Calculated properties

Task: estimate the rVV10 result for ordered In$_{0.75}$Ga$_{0.25}$Se$_{0.5}$S$_{0.5}$ (R3m).
Answer: energy of formation -0.6 eV/atom

Task: estimate the GGA-PBEsol result for BaPdZn$_2$Si (I4mm).
Answer: energy of formation -0.4 eV/atom

Q: What does r2SCAN meta-GGA give for LaCoC$_2$ (Amm2)?
A: The energy of formation is -0.4 eV/atom.

Task: estimate the GGA-PBEsol result for PdGa$_2$ (Fm-3m).
Answer: energy of formation -0.4 eV/atom

Task: estimate the WC result for MgCu$_2$S$_2$ (R-3m) (remark: doubtful: it includes the strain energy of another functional's geometry).
Answer: energy of formation -0.6 eV/atom

In experiments on Pt2Si (I4/mmm), the formation enthalpy is -190 kJ/mol (298.15 K, calorimetry).
Task: estimate the HSE06 hybrid DFT result for Pt$_2$Si (Fm-3m) (remark: doubtful: it includes the strain energy of another functional's geometry).
Answer: energy of formation -0.8 eV/atom

Task: estimate the PET-OMAD-S (machine-learned potential) result for BAl$_6$Sb$_6$As (R3m).
Answer: energy of formation 0.0 eV/atom

Task: estimate the DFT-LDA result for VPtGa (P-62m) (remark: doubtful: it includes the strain energy of another functional's geometry).
Answer: energy of formation -0.4 eV/atom

Q: What does GGA-PBEsol give for W$_3$Zn$_2$CdIn$_6$ (Fmmm)?
A: The energy of formation is 0.4 eV/atom.

Q: What does r²SCAN+rVV10 give for CaGe2Br6 (R-3m)?
A: The energy of formation is -1.3 eV/atom.

Q: What does PET-OMAD-S (machine-learned potential) give for Y2ScZn3 (P4/mmm)?
A: The energy of formation is -0.4 eV/atom.

Task: estimate the HSE06 hybrid DFT result for InGeTe (R-3m) (remark: doubtful: it includes the strain energy of another functional's geometry).
Answer: energy of formation -0.3 eV/atom

Task: estimate the r2SCAN meta-GGA result for CaRhSi (P4/nmm).
Answer: energy of formation -0.9 eV/atom

Q: What does SCAN+rVV10 give for Hf3AuAl3Si2 (P-62m)?
A: The energy of formation is -0.6 eV/atom.

Q: What does rMS-RPBEl give for Zr$_2$TiNiSi$_4$ (Pm) (remark: doubtful: it includes the strain energy of another functional's geometry)?
A: The energy of formation is -0.6 eV/atom.

Measurements on Bi2O2Se (I4/mmm) find a formation enthalpy of -437.7 kJ/mol (298 K, temperature dependence of measured decomposition pressure).
Task: estimate the r2SCAN meta-GGA result for Bi$_2$O$_2$Se (Immm).
Answer: energy of formation -0.9 eV/atom